We ran PET-OMat-S (machine-learned potential) on hexagonal yttrium zinc carbide Y2ZnC in P63/mmc, No. 194 and found that its bulk modulus is 55 GPa.

We ran DFT-LDA on cubic Sc4Sb3Se in Pm-3m, No. 221 and found that its bulk modulus is 82 GPa.

We ran PET-OMAD-S+D3(BJ) (machine-learned potential) on orthorhombic magnesium cadmium zinc telluride MgCd2Zn3Te6 in Pmm2, No. 25 and found that its bulk modulus is 48 GPa.

When orthorhombic Ga2Al2N3P in Pmm2, No. 25 is calculated with DFT (PBEsol), the bulk modulus is 152 GPa.

We ran DFT (PBEsol) on alpha-MgSO4 (at 2.5 GPa) and found that its bulk modulus is 84 GPa. In experiments on MgSO4 (Cmcm), the bulk modulus is 64.11 GPa (neutron powder diffraction to 6.4 GPa at room temperature).

When tetragonal Ca-Zn-In compound CaZnIn5 in P4/mmm, No. 123 is calculated with PET-MAD-S 1.6 (machine-learned potential), the bulk modulus is 41 GPa.

When CuAu-ordered CuGaS2 is calculated with PET-OMAD-S+D3(BJ) (machine-learned potential), the bulk modulus is 92 GPa. In experiments on CuGaS2 (chalcopyrite, I-42d), the bulk modulus is 94 GPa.

We ran DFT (PBEsol) on TiTaN2 in Pmmn and found that its bulk modulus is 321 GPa.

When PdAgCu in P3m1 is calculated with EAM (force field), the bulk modulus is 141 GPa.

When orthorhombic ordered Sc0.4Al0.6N in Imm2, No. 44 is calculated with PET-OMat-S (machine-learned potential), the bulk modulus is 160 GPa.

We ran HSE06+D3(BJ) on monoclinic ordered InSe0.25S0.75 in Pm, No. 6 and found that its bulk modulus is 35 GPa.

When rhombohedral Ga7AlAs7Bi in R3m, No. 160 is calculated with PET-MAD-S 1.6+D3(BJ) (machine-learned potential), the bulk modulus is 62 GPa.

We ran PET-OMat-S (machine-learned potential) on SrMgAgSn2 in I-4m2 and found that its bulk modulus is 42 GPa.

We ran DFT (PBEsol) on tetragonal niobium titanium silicide NbTiSi in I4/mmm, No. 139 and found that its bulk modulus is 176 GPa.

When trigonal lanthanum aluminum silicide LaAl2Si2 in P-3m1, No. 164 is calculated with PET-OMAD-S (machine-learned potential), the bulk modulus is 75 GPa.

When monoclinic KSbSe2 in C2/c, No. 15 is calculated with DFT (PBEsol), the bulk modulus is 16 GPa.